First-principles data

Compound & Space group & Method & Magnetic moment [μ_B/atom] & measured \\
\hline
Y8RhGa2 & C2/m & r2SCAN & 0.00 & - \\
YFe2Co2 & I4/mmm & r2SCAN & 1.55 & - \\
Ra2PuTiO6 & Fm-3m & r2SCAN & 0.00 & - \\
gamma′-Ni3Al & Pm-3m & r2SCAN & 0.23 & net moment = 0.0563 μB/atom (at a low temperature) \\
FeNiGaAl & F-43m & r2SCAN & 0.00 & - \\
potassium hexafluoroiridate(V) & R-3 & r2SCAN & 0.00 & - \\
Na2CaEuF8 & I-4m2 & r2SCAN & 0.42 & - \\
Nb3Br7Cl & P3m1 & r²SCAN+rVV10 & 0.00 & - \\
Sr2CaAlO & P4/mmm & r²SCAN+rVV10 & 0.00 & - \\
Cu2NiGeSe4 & C2 & r2SCAN & 0.00 & - \\
NbV6W2 & P-1 & r2SCAN & 0.00 & - \\
KCoHfS3 & P21/m & r2SCAN & 0.00 & - \\
InGa2CrS6 & C2/c & r2SCAN & 0.00 & - \\
Fe5Si3 & Im-3m & r2SCAN & 0.50 & Fe5Si3 (D8_8 (Mn5Si3 type), P63/mcm): saturation moment per atom = 0.606 μB (0 K) \\
La3TcO6(BO3) & P6_3 & r2SCAN & 0.00 & - \\
CaVSiO5 & C2/c & r²SCAN+U & 0.00 & - \\
Ca2Eu2Bi2O & I4/mmm & r²SCAN+rVV10 & 0.00 & - \\
BaCdPuO5 & C2/c & r2SCAN & 0.00 & - \\
NaFeAmWO6 & P2_1 & r²SCAN+U & 0.20 & - \\
La3EuHf4O14 & R-3m & r2SCAN & 0.27 & - \\
LiYbS2 & R-3m & r2SCAN & 0.00 & - \\
YSc5In2 & Pbam & r2SCAN & 0.47 & - \\
Y2CoNi & P21/m & r2SCAN & 0.00 & - \\
anti-Th3P4-type Gd4Sb3 & - & r²SCAN+rVV10 & 4.43 & - \\